Computed values

[G0W0@r²SCAN] calcium ferrite-type CaAl2O4 (space group No. 62): calculated Eg,dir − Eg (G0W0, no excitonic effects) = 0.00 eV
[DFT-r2SCAN] LaMg3Rh (space group No. 11): mass per unit volume = 4.48 g/cm^3, signed distance to the hull of all other phases (positive above) = 24 meV/atom, cohesive energy (E_coh) = 3.27 eV atom⁻¹, density of states at the Fermi level = 0.45 per eV per atom
[DFT-r2SCAN] LaCu2Sn2(001) surface (space group No. 129) (remark: on the La side of (001)): DFT-r2SCAN reaction barrier for CO2 dissociation starting from the free molecule and clean surface = 0.00 eV
[r²SCAN+rVV10] ThMoSi2(101) surface (space group No. 62): surface energy σ = 2.01 J m-2
[DFT-r2SCAN] Ca3AuN (space group Pnma), (101) surface: surface energy σ = 0.69 J m-2
[DFT-r2SCAN] KLiS (space group No. 194): K0 = 30 GPa
[evGW0] BaS2 (space group No. 15): calculated VBM–CBM gap = 3.77 eV [measured: BaS2 (C2/c): band gap 2.7 eV (film, 295 K, optical transmission)]
[DFT-r2SCAN] La4Zn2N (space group No. 12): mass per unit volume = 6.36 g/cm^3, signed distance to the hull of all other phases (positive above) = 52 meV/atom, cohesive energy (E_coh) = 3.96 eV atom⁻¹, density of states at the Fermi level = 0.76 per eV per atom
[r²SCAN+rVV10] Ba2Si5N8(101) surface (space group No. 31) (remark: may be polar): surface energy σ = 2.18 J m-2
[r²SCAN+rVV10] Mn2Te3O8 (space group No. 15): net magnetization = 0.00 μB/atom
[DFT-r2SCAN] CoV16Si7O56 (space group No. 148): net magnetization = 0.01 μB/atom
[DFT-r2SCAN] La2Au5Ge3 (space group No. 99): net magnetization = 0.00 μB/atom
[DFT-r2SCAN] D03 Ta3W (space group Fm-3m), dilute Sn solute: solution energy of Sn relative to its pure element = -0.13 eV, tin solution energy E_sol at saturation = 0.57 eV, ΔV per Sn atom = 5.3 Å^3
[DFT-r2SCAN] Zr4Ga3Ge (space group Pmm2): mean atomic volume = 19.1 Å3/atom
[r²SCAN+rVV10] AgZnInTe3 (space group No. 20): ΔHf = -0.39 eV atom⁻¹
[r²SCAN, from the Fermi surface] LaIr2Al9 (space group No. 141): average unscreened plasma frequency = 2.44 eV
[DFT-r2SCAN] orthorhombic perovskite SrTcO3 (space group No. 62): maximum local magnetic moment = 1.50 μB, saturation magnetization = 0.00 T, E(lowest non-FM order) − E(FM) = -347 meV per magnetic atom [measured: ordered moment 2.13 μB (orthorhombic perovskite, for Tc, 4 K)]
[the study of a defect (r²SCAN+rVV10, against HSE06's band edges)] AgCu3In4Te8 (space group No. 1), interstitial Li: formation energy of the defect with the Fermi level at mid-gap, under growth conditions that favour it = 0.83 eV, interstitial E_f at EF = Eg/2 (elemental chemical potential) = -0.84 eV
[DFT-r2SCAN] chalcopyrite LiAlTe2: mean atomic volume = 30.2 Å3/atom
[r²SCAN+rVV10] uzonite (As4S5), (021) facet: surface energy σ = 0.20 J m-2
[r²SCAN+rVV10] Bi2Fe4O9 (space group No. 55): G = 45 GPa, E = 116 GPa
[r²SCAN+rVV10] Nb3MoSe8 (space group Pm): ΔHf = -0.93 eV atom⁻¹
[DFT-r2SCAN] C15 CaNi2(111) surface (space group No. 227): surface energy σ = 1.18 J m-2
[DFT-r2SCAN] RuB (space group No. 187): mean atomic volume = 10.1 Å3/atom